First-principles data

Mg3ICl5 (P31m, No. 157) was studied in r2SCAN+D3(BJ), where its E_f equals -2.06 eV per atom.
Within HSE06@PBE, a two-dimensional structure of InGaSe2 (Pm, No. 6) (number of layers: 2) (remark: doubtful) is found to have an electron affinity of 4.30 eV.
A neutral Ge vacancy (site 3 of 3) in Ge3Si3N8 (Pm) (28-atom cell) was studied in RPBE, where its M_tot per cell equals 4 μB and its highest spin moment of any atom equals 0.349 μB.
N substituting for S (next to 2 Mo and 1 Re) in MoReS2Te2 (Imm2) (1 in 8) was studied in AM05, where its near-Fermi-level density of states (DOS, window half-width ≈ 0.4 eV) equals 0.429 states/eV per atom.
Within DFT-LDA, the (10-10) surface plane of wurtzite AlAs (t_film = 3.4 Å) is found to have an E_surf of 0.68 J/m^2.
Within HSE06@PBE, 2H-WTe2 (P6_3/mmc, No. 194) is found to have a calculated min. direct gap of 1.527 eV.
The (10-10) surface of Cd3SSe2 (P-3m1) (6.8 Å film) was studied in MACE-MPA-0 (machine-learned potential), where its E_surf equals 0.43 J/m^2.
In2Si2O7 (C2/m, No. 12) was studied in SevenNet-l3i5 (machine-learned potential), where its E_f equals -2.25 eV per atom.
tetradymite-type Bi2SeTe2 was studied in r2SCAN+D3(BJ), where its calculated min. direct gap equals 0.521 eV. Experimentally, Bi2SeTe2 (R-3m) has a band gap of 0.3 eV (n-type).
Within GGA-PBEsol, the (001) surface plane of CrNb2CN2 (Immm, No. 71) (t_film = 18.4 Å) is found to have a work function Φ of 3.51 eV.
The (100) surface plane of GaAl4Sb5 (Imm2, No. 44) (t_film = 4.4 Å) was studied in PET-OMAD-S+D3(BJ) (machine-learned potential), where its E_surf equals 0.75 J/m^2.
Neutral Zn on the As site (ZnAs) (4-fold site) in RbZn4As3 (P4/mmm, No. 123) (32-atom cell, chemical potentials of the pure elements) was studied in r²SCAN, where its E_f equals 2.46 eV.
LiBiHf2O6 (R3) was studied in LAK, where its conduction-band effective mass equals 0.61 m0.
The (100) surface plane of beta-Ga2O3 (t_film = 6.1 Å) was studied in DFT-LDA, where its E_vac − E_VBM equals 7.50 eV.
The (010) surface plane of Ga3Al2As4Sb (Imm2, No. 44) (t_film = 6.2 Å) was studied in GGA-PBEsol (remark: doubtful), where its work function Φ equals 4.78 eV.
Within optB88-vdW, Mg5Zn3O8 (I4/mmm, No. 139) (remark: doubtful: it includes the strain energy of another functional's geometry) is found to have an excess enthalpy over a mechanical mixture of Fm-3m ZnO and Fm-3m MgO of -3.838 meV/atom.
The (100) surface plane of TiNiSi2 (Pmn2_1, No. 31) (t_film = 5.7 Å) was studied in r²SCAN (remark: doubtful: it includes the strain energy of another functional's geometry), where its E_surf equals 1.51 J/m^2.
A (0001) slab of Ag (≈10-Å-thick layer) was studied in GGA-PBEsol, where its work function Φ equals 4.56 eV.
The (11-20) surface plane of MgCdSSe (P3m1, No. 156) (t_film = 16.7 Å) was studied in PBE+D3(BJ), where its electron affinity equals 4.02 eV.
The (110) surface of RuCuAl2 (P4/mmm) (4.3 Å film) was studied in GGA-PBEsol, where its near-Fermi-level density of states (DOS, window half-width ≈ 0.2 eV) equals 0.633 states/eV per atom.
Within GGA-PBEsol, Pd substituting for Au (PdAu) in Ti6IrAu (Pm-3, No. 200) (1 in every 4 substituted) is found to have a near-Fermi-level density of states (DOS, window half-width ≈ 0.4 eV) of 1.196 states/eV per atom.
InGaSb2 (Pmn21) was studied in MACE-MPA-0 (machine-learned potential), where its volume per atom equals 32.8 Å³ per atom.
Within HSE, the (100) surface of LiBeAs (P4/nmm) (14.9 Å film) is found to have a calculated E_g of 1.88 eV.
Within GGA-PBE, the (010) surface plane of Li4Cl3Br (C2/m, No. 12) (t_film = 9.1 Å) is found to have an E_vac − E_VBM of 6.52 eV.
A sheet of Bi2Sb2S3Te2Se (Cm) (2 layers) was studied in revPBE+D3(BJ), where its calculated min. direct gap equals 0.479 eV.
The (11-20) surface plane of MgCdZn2O4 (P3m1, No. 156) (t_film = 4.9 Å) was studied in SevenNet-l3i5 (machine-learned potential), where its E_surf equals 0.88 J/m^2.
Ga4AlSb5 (Imm2, No. 44) was studied in MACE-MPA-0 (machine-learned potential), where its min. optical phonon freq. at Γ (imag. as negative) equals 46.09 cm^-1.
CoIr (P4/nmm) was studied in SevenNet-l3i5 (machine-learned potential), where its c44 equals 179.9 GPa and its Poisson's ratio from the Hill-averaged bulk and shear moduli equals 0.284.
Within SevenNet-0 (machine-learned potential), InAg3 (I4/mmm, No. 139) is found to have a volume per atom of 19.0 Å³ per atom. Experiment gives InAg3 (Pm-3m) a volume of 17.79 Å³/atom (diffraction).
Within r²SCAN, a neutral vacancy on the Cu sublattice (VCu) in C15b MgCu4Sn (24-atom cell, chemical potentials of the pure elements) is found to have an E_f of 1.13 eV.
The (11-20) surface of Pb2SSe (R-3m) (4.3 Å film) was studied in GLLB-SC, where its calculated E_g equals 3.30 eV. Experiment gives bulk PbS0.5Se0.5 (alloy, Fm-3m) a band gap of 0.33 eV (300 K).
Within DFT-LDA, the (100) surface plane of RuRh (C2, No. 5) (t_film = 5.7 Å) is found to have a work function Φ of 5.12 eV.